Task: estimate the GGA-PBEsol result for Ga$_3$As$_2$N (space group Cc) (on the lattice of Ga3P2N).
Answer: calculated band gap E$_g$ 0.7 eV

Q: What does DFT-LDA give for Au$_2$ZnIn (space group P$\bar{6}$m2) (at 0.5 GPa)?
A: The density of electronic states g(E) within roughly 0.4 eV on either side of the Fermi level is 0.333 states/eV per atom.

Task: estimate the MS2 result for rutile SnO$_2$ (remark: without LO-TO splitting).
Answer: maximum zone-center phonon frequency (no LO-TO splitting) 761 cm⁻¹
When SnO2 (P42/mnm) is measured, the highest zone-centre phonon is 782 cm⁻¹ (rutile, single crystal, B2g, Raman active).

Q: What does MACE-MPA-0 (machine-learned potential) give for CaSrHf2O6 (space group Amm2)?
A: The cell volume per atom is 14 Å^3/atom.

Task: estimate the GGA-PBEsol result for TiO2 (space group Pca21) (at 7.5 GPa).
Answer: ρ$_{calc}$ 4.934 g/cc, average nearest-neighbour interatomic distance 1.902 Å and minimum Ti–neighbor distance d$_{min}$ 1.863 Å
When TiO2 (rutile, P42/mnm) at ambient pressure is measured, the density is 4.25 g/cm³ (synthetic).

Task: estimate the GFN1-xTB (tight binding) result for a freestanding sheet of ZrPtS$_2$Se$_2$ (+3% uniaxial strain in its plane, at right angles to a shortest lattice vector, other dimensions held).
Answer: m$_h$* (harmonic average over directions) 1.303 m0, strain energy per atom 2.890 meV/atom and in-plane uniaxial stress (+ tensile, − compressive) 0.782 N/m

Q: What does AM05 give for In$_3$ScAl$_2$N$_6$ (space group P31m) (-0.8% uniaxial strain along [11-20])?
A: The m$_h$* (harmonic average over directions) is 0.534 m0, the strain energy per atom is 0.451 meV/atom and the uniaxial stress (+ tensile, − compressive) is -1.312 GPa.

Task: estimate the rVV10 result for ordered W$_{0.25}$Mo$_{0.75}$Te$_2$ (space group P$\bar{6}$m2) (remark: doubtful).
Answer: m$_h$* (harmonic average over directions) 1.596 m0

Task: estimate the GGA-PBE result for Ba2OI2 (space group Cmmm) (+2% uniaxial strain along [010]).
Answer: cell volume per atom 36 Å^3/atom

Q: What does GGA-PBEsol give for NaLiTaNbO$_6$ (space group R3)?
A: The cell volume per atom is 11 Å^3/atom.

Q: What does SevenNet-l3i5 (machine-learned potential) give for Pb$_2$TiTaO$_6$ (space group P4/mmm) (remark: without LO-TO splitting)?
A: The maximum zone-center phonon frequency (no LO-TO splitting) is 605 cm⁻¹.

Task: estimate the GGA-PBEsol result for GaAlAs2 (space group R3m).
Answer: cell volume per atom 23 Å^3/atom

Q: What does revTPSS give for a sheet of Hf2S3Se?
A: The ionisation energy is 6.1 eV.

Task: estimate the GGA-PBEsol result for Sn2SSe (space group R-3m).
Answer: cell volume per atom 25 Å^3/atom

Q: What does GGA-PBE give for NbMo (space group Cmmm) (remark: without LO-TO splitting)?
A: The maximum zone-center phonon frequency (no LO-TO splitting) is 241 cm⁻¹.

Q: What does HSE06@PBE give for ordered W$_{0.75}$Mo$_{0.25}$O$_3$ (space group I4mm) (+2.4% biaxial strain in the (001) plane)?
A: The calculated E$_g$ (direct) is 1.930 eV.

Task: estimate the PET-OMat-S (machine-learned potential) result for ordered In$_{0.75}$Ga$_{0.25}$N (space group P$\bar{4}$3m).
Answer: cell volume per atom 15 Å^3/atom

Q: What does r2SCAN meta-GGA give for ordered Ba$_{0.5}$Sr$_{0.5}$O (space group R$\bar{3}$m) (-4.5% biaxial strain in the (0001) plane) (remark: without LO-TO splitting)?
A: The maximum zone-center phonon frequency (no LO-TO splitting) is 452 cm⁻¹.

Task: estimate the WC result for ordered W$_{0.25}$Mo$_{0.75}$S$_2$ (space group P$\bar{6}$m2).
Answer: m$_e$* 0.58 m0

Q: What does PET-MAD-S 1.6 (machine-learned potential) give for Re (space group P6$_3$/mmc) (+3% uniaxial strain along [0001])?
A: The minimum optical phonon frequency ω$_{min}$ at the Γ point (imaginary modes negative) is 75.95 cm⁻¹.

Q: What does PET-OMAD-S (machine-learned potential) give for YSi$_2$ (space group P6/mmm)?
A: The cell volume per atom is 19 Å^3/atom.
As measured, YSi2 (P6/mmm) has a volume of 17.71 Å³/atom (diffraction).

Task: estimate the GGA-PBEsol result for Ga$_2$AlAs$_3$ (space group Imm2) (+1.6% biaxial strain in the (001) plane).
Answer: maximum distance from Al to its first-shell neighbors 2.474 Å and ε$_⊥$ (normal to the (001) plane) -1.583 %

Task: estimate the r2SCAN meta-GGA result for CsSbP$_2$O$_8$ (space group P$\bar{3}$) (+1.6% uniaxial strain along [0001]).
Answer: calculated E$_g$ (direct) 3.893 eV

Task: estimate the GGA-PBEsol result for MnTi2PbO6 (space group R3).
Answer: cell volume per atom 11 Å^3/atom

Q: What does PET-OMat-S (machine-learned potential) give for Ga$_3$As$_2$Sb (space group Imm2) (+0.75% biaxial strain in the (001) plane)?
A: The cell volume per atom is 26 Å^3/atom.

Q: What does rev-vdW-DF2 give for Sn$_2$Zn$_2$SSe$_3$ (space group Pm) (at 2 GPa)?
A: The m$_e$* is 0.25 m0.

Task: estimate the RPBE result for filled skutterudite LaFe$_4$P$_{12}$.
Answer: density of electronic states g(E) within roughly 0.4 eV on either side of the Fermi level 0.307 states/eV per atom

Task: estimate the PET-MAD-S 1.6 (machine-learned potential) result for Al2GaInSe6 (space group R3, #146).
Answer: cell volume per atom 22 Å^3/atom

Q: What does PET-MAD-S 1.6 (machine-learned potential) give for MgPb2Zn5Te8 (space group P3m1)?
A: The formation enthalpy is -0.5 eV per atom.

Task: estimate the r2SCAN meta-GGA result for TaNbN2 (space group Pmm2) (Pmm2 order with 33% unlike pairs) (remark: doubtful: it includes the strain energy of another functional's geometry).
Answer: formation enthalpy -1.4 eV per atom

Q: What does GGA-PBE give for a freestanding sheet of BiVBr$_6$ (+3% uniaxial strain along a shortest lattice vector, other dimensions held)?
A: The net spin moment is 0.2 Bohr magnetons per atom.

Task: estimate the CHGNet 0.3.0 (machine-learned potential) result for NiAs-type NbS.
Answer: minimum optical phonon frequency ω$_{min}$ at the Γ point (imaginary modes negative) -62.88 cm⁻¹